First-principles data

formula  symmetry  theory  remark  result  experiment
Ba2PVO6  P4/mmm  DFT-PBE  -  mass per unit volume 6.129 g/cm³; mean distance to the closest neighbouring atom 2.039 Å; unit cell dimension a 3.939 Å; cell parameter along the c axis 7.901 Å; mean distance between the phosphorus site and the 6 closest atoms 1.870 Å  -
BaCo$_2$As$_2$  I4/mmm  DFT-PBEsol  -  mass per unit volume 7.082 g/cm³; mean distance to the closest neighbouring atom 2.513 Å; unit cell dimension a 3.886 Å; cell parameter along the c axis 12.58 Å; mean distance between the barium site and the 22 closest atoms 3.665 Å  a = 3.954, c = 12.641 Å (ThCr2Si2-type body-centered tetragonal, 300 K, powder XRD)
AlTaCSi  R3m  DFT-r2SCAN  -  mass per unit volume 7.833 g/cm³; mean distance to the closest neighbouring atom 2.244 Å; unit cell dimension a 3.038 Å; cell parameter along the c axis 19.73 Å; mean distance between the aluminum site and the 3 closest atoms 2.027 Å  -
In$_3$As$_2$Sb  I$\bar{4}$m2  DFT-r2SCAN  -  mass per unit volume 5.556 g/cm³; mean distance to the closest neighbouring atom 2.691 Å; unit cell dimension a 4.433 Å; cell parameter along the c axis 18.74 Å; mean distance between the indium site and the 4 closest atoms 2.713 Å  -
platinum monosilicide  F$\bar{4}$3m  DFT-PBE  -  mass per unit volume 9.267 g/cm³; mean distance to the closest neighbouring atom 2.351 Å; unit cell dimension a 5.428 Å; shortest distance between platinum and a neighbouring atom 2.351 Å  PtSi (orthorhombic, Pnma): density = 12.47 g/cm³
Ca$_2$CuBiO$_4$  P4/mmm  DFT-PBE  -  mass per unit volume 5.853 g/cm³; mean distance to the closest neighbouring atom 2.260 Å; unit cell dimension a 4.299 Å; cell parameter along the c axis 6.396 Å; mean distance between the bismuth site and the 4 closest atoms 2.150 Å  -
SrScB$_4$C$_4$  P4/m  DFT-PBEsol  -  mass per unit volume 3.638 g/cm³; mean distance to the closest neighbouring atom 1.753 Å; unit cell dimension a 5.342 Å; cell parameter along the c axis 3.581 Å; mean distance between the scandium site and the 16 closest atoms 2.693 Å  -
BaSrHfTiO6  F-43m  DFT-PBEsol  -  mass per unit volume 6.962 g/cm³; mean distance to the closest neighbouring atom 2.151 Å; unit cell dimension a 8.052 Å; mean distance between the titanium site and the 6 closest atoms 1.964 Å  -
InAlSb$_2$  Pmn2$_1$  DFT-PBEsol  -  mass per unit volume 5.034 g/cm³; mean distance to the closest neighbouring atom 2.700 Å; unit cell dimension a 4.475 Å; cell length b 7.736 Å; cell parameter along the c axis 7.344 Å; average distance from the Sb site to its first coordination shell 2.713 Å  -
ScYO$_3$  R3c  DFT-r2SCAN  -  mass per unit volume 4.678 g/cm³; mean distance to the closest neighbouring atom 2.105 Å; unit cell dimension a 5.571 Å; cell parameter along the c axis 14.41 Å; mean distance between the yttrium site and the 6 closest atoms 2.297 Å  ScYO3 (perovskite, Pnma): density = 4.931 g/cm³ (from unit-cell volume)
B2 titanium nickelide  Pm$\bar{3}$m  DFT-PBE  -  mass per unit volume 6.502 g/cm³; mean distance to the closest neighbouring atom 2.605 Å; unit cell dimension a 3.008 Å; mean distance between the nickel site and the 8 closest atoms 2.605 Å  density = 6.45 g/cm³ (austenite), a = 3.015 Å
Sn4BNS2  P-3m1, No. 164  DFT-PBEsol  -  mass per unit volume 6.441 g/cm³; mean distance to the closest neighbouring atom 2.529 Å; unit cell dimension a 3.636 Å; cell parameter along the c axis 12.70 Å  -
δ′-niobium(III) nitride  P6$_3$/mmc  DFT-r2SCAN  -  mass per unit volume 8.189 g/cm³; mean distance to the closest neighbouring atom 2.234 Å; unit cell dimension a 2.926 Å; cell parameter along the c axis 5.847 Å; mean distance between the niobium site and the 6 closest atoms 2.234 Å  a = 2.968, c = 5.548 Å (hexagonal); NbN (δ, cubic, B1 (rock-salt), Fm-3m): density = 8.47 g/cm³ (calculated from X-ray lattice constants)
In$_3$ScN$_4$  R3m  DFT-PBEsol  -  mass per unit volume 6.109 g/cm³; mean distance to the closest neighbouring atom 2.129 Å; unit cell dimension a 3.507 Å; cell parameter along the c axis 34.10 Å; mean distance between the scandium site and the 4 closest atoms 2.102 Å  -
terbium monoarsenide  Fm$\bar{3}$m  DFT-PBEsol  -  mass per unit volume 8.131 g/cm³; mean distance to the closest neighbouring atom 2.880 Å; unit cell dimension a 5.759 Å; mean distance between the terbium site and the 6 closest atoms 2.880 Å  a = 5.824 Å
AlB$_2$As$_3$  R32  DFT-PBE  -  mass per unit volume 3.660 g/cm³; mean distance to the closest neighbouring atom 2.048 Å; unit cell dimension a 6.115 Å; cell parameter along the c axis 22.98 Å; average distance from the As site to its first coordination shell 2.015 Å  -
H$_2$PbNi$_2$As$_2$O$_{10}$  C2/m  DFT-PBE  not the ground state  mass per unit volume 5.370 g/cm³; mean distance to the closest neighbouring atom 1.624 Å; unit cell dimension a 9.299 Å; cell length b 6.184 Å; cell parameter along the c axis 7.711 Å; lattice angle β of the conventional cell 117.4 degrees  -
GaSc$_4$N$_5$  I4/m  DFT-PBEsol  -  mass per unit volume 4.866 g/cm³; mean distance to the closest neighbouring atom 2.203 Å; unit cell dimension a 7.002 Å; cell parameter along the c axis 4.448 Å; mean distance between the gallium site and the 6 closest atoms 2.211 Å  -
Al2Ga2N3As  Cm  DFT-PBE  -  mass per unit volume 4.658 g/cm³; mean distance to the closest neighbouring atom 2.014 Å; unit cell dimension a 12.51 Å; cell length b 3.380 Å; cell parameter along the c axis 5.897 Å; lattice angle β of the conventional cell 117.4 degrees  -
Cd3HgZnSe5  Cm  DFT-PBEsol  -  mass per unit volume 6.138 g/cm³; mean distance to the closest neighbouring atom 2.559 Å; unit cell dimension a 22.06 Å; cell length b 4.234 Å; cell parameter along the c axis 6.007 Å; lattice angle β of the conventional cell 105.8 degrees  -
Ta$_2$NbVSi$_2$  P3m1  DFT-PBE  -  mass per unit volume 9.188 g/cm³; mean distance to the closest neighbouring atom 2.528 Å; unit cell dimension a 3.291 Å; cell parameter along the c axis 21.65 Å; mean distance between the silicon site and the 6 closest atoms 2.541 Å  -
orthorhombic palladium monosilicide  -  DFT-PBE  -  mass per unit volume 7.421 g/cm³; mean distance to the closest neighbouring atom 2.456 Å; unit cell dimension a 5.613 Å; cell length b 3.471 Å; cell parameter along the c axis 6.180 Å; mean distance between the palladium site and the 10 closest atoms 2.683 Å  density = 7.69 g/cm³, a = 5.65, b = 3.4, c = 6.15 Å (powder, X-ray diffraction, on the paper's own axes)
Ge$_3$STe$_2$  P$\bar{3}$m1  DFT-PBE  -  mass per unit volume 5.676 g/cm³; mean distance to the closest neighbouring atom 2.880 Å; unit cell dimension a 4.122 Å; cell parameter along the c axis 10.04 Å; mean distance between the germanium site and the 6 closest atoms 2.913 Å  -
AuAlSe$_2$  P3m1  DFT-PBE  -  mass per unit volume 5.869 g/cm³; mean distance to the closest neighbouring atom 2.482 Å; unit cell dimension a 4.247 Å; mean distance between the aluminum site and the 4 closest atoms 2.564 Å  -
B2NSb  Amm2  PBE+D3(BJ)  -  mass per unit volume 4.876 g/cm³; mean distance to the closest neighbouring atom 1.632 Å; unit cell dimension a 2.842 Å; cell length b 6.483 Å; cell parameter along the c axis 5.819 Å; mean distance between the antimony site and the 3 closest atoms 2.157 Å  -
Ni$_6$MnS$_8$  Fm$\bar{3}$m  DFT-PBE  -  mass per unit volume 5.164 g/cm³; mean distance to the closest neighbouring atom 2.345 Å; unit cell dimension a 9.486 Å; average distance from the S site to its first coordination shell 2.364 Å  -
KLuZr$_2$O$_6$  Pmm2  DFT-r2SCAN  -  mass per unit volume 5.584 g/cm³; mean distance to the closest neighbouring atom 2.093 Å; unit cell dimension a 3.604 Å; cell length b 7.971 Å; cell parameter along the c axis 5.099 Å; mean distance between the lutetium site and the 8 closest atoms 2.396 Å  -
Re$_3$SnS$_4$Se$_4$  Pmm2  PBE+D3(BJ)  -  mass per unit volume 7.859 g/cm³; mean distance to the closest neighbouring atom 2.449 Å; unit cell dimension a 3.159 Å; cell length b 12.11 Å; cell parameter along the c axis 6.195 Å; mean distance between the rhenium site and the 6 closest atoms 2.460 Å  -
AgHgAsTe3  Cc  DFT-r2SCAN  -  mass per unit volume 6.894 g/cm³; mean distance to the closest neighbouring atom 2.681 Å; unit cell dimension a 7.552 Å; cell length b 12.66 Å; cell parameter along the c axis 8.521 Å; lattice angle β of the conventional cell 115.0 degrees  -
Pb$_3$Hf$_2$S$_7$  I4/mmm  DFT-PBEsol  -  mass per unit volume 6.901 g/cm³; mean distance to the closest neighbouring atom 2.589 Å; unit cell dimension a 4.901 Å; cell parameter along the c axis 24.11 Å; mean distance between the hafnium site and the 6 closest atoms 2.465 Å  -
K$_2$AgNiF$_6$  Fm$\bar{3}$m  DFT-PBE  -  mass per unit volume 3.938 g/cm³; mean distance to the closest neighbouring atom 2.187 Å; unit cell dimension a 8.458 Å; mean distance between the nickel site and the 6 closest atoms 1.942 Å  -
GaInAlN$_3$  P4mm  DFT-PBEsol  -  mass per unit volume 6.438 g/cm³; mean distance to the closest neighbouring atom 1.999 Å; unit cell dimension a 2.935 Å; cell parameter along the c axis 15.19 Å; mean distance between the gallium site and the 6 closest atoms 2.225 Å  -